Calculated properties

orthorhombic Pb2 Si1 in Imm2, -0.75% axial strain in the [100] direction | r²SCAN | d_max from Pb to its first coordination shell: 2.998 Å | average lateral strain: 0.266 %
monoclinic Hf1 Ta2 Te8 Zr1 in P2/m, under uniaxial strain of +2.4% in the [010] direction, other dimensions fixed | r²SCAN+D3(BJ) | mean NN distance: 2.836 Å | minimum first-shell coordination distance d_min of Hf: 2.852 Å | d_max from Hf to its first coordination shell: 2.869 Å
Pt5InAs in P4/mmm | r²SCAN+rVV10 | DOS near EF (about ±0.2 eV): 0.169 states/eV per atom
rhombohedral In1 N2 Sc1 in R3̄m | r²SCAN (remark: doubtful: it includes the strain energy of another functional's geometry) | E_f: -1.07 eV per atom
monoclinic Ir1 Ni2 Pt1 Si4 in Pm | BLYP | mean atomic volume: 14.6 A^3/atom
tetragonal H1 Sn1 in P4₂/mmc | PBE+rVV10L | DOS near EF (about ±0.2 eV): 0.301 states/eV per atom | average Fermi velocity: 11.40 10⁵ m/s
rhombohedral Bi2 K1 Li1 O6 in R3 | GGA-PBE (remark: doubtful) | orientationally averaged effective hole mass (harmonic average): 3.140 m_0
β-bismuth monoiodide | r²SCAN+D3(BJ) | me*: 0.20 m_0 [measured: electron mass 0.15 m_e (2.6e+18 carriers per cm³, in the basal plane, Shubnikov-de Haas cyclotron mass)]
TaTiC2 in P4/mmm | GGA-PBEsol | mean atomic volume: 10.5 A^3/atom
hexagonal rhenium diboride in P6₃/mmc, pressurized to 1.5 GPa | SevenNet-l3i5 (machine-learned potential) | mean atomic volume: 9.2 A^3/atom [measured: ReB2 (P63/mmc) at ambient pressure: volume 9.08 Å³/atom (diffraction)]
Bi2Sb4Te9 in P-3m1, -3% biaxial strain in the (0001) plane | PBE+D3(BJ) | calculated minimum direct band gap: 0.399 eV
rhombohedral Mo1 S4 W1 in R3m, (0001) in-plane biaxial strain of -2.4% | GFN1-xTB (tight binding) (remark: doubtful: it relaxed to a cell whose proportions differ from the given one's by over 8%) | mean atomic volume: 16.5 A^3/atom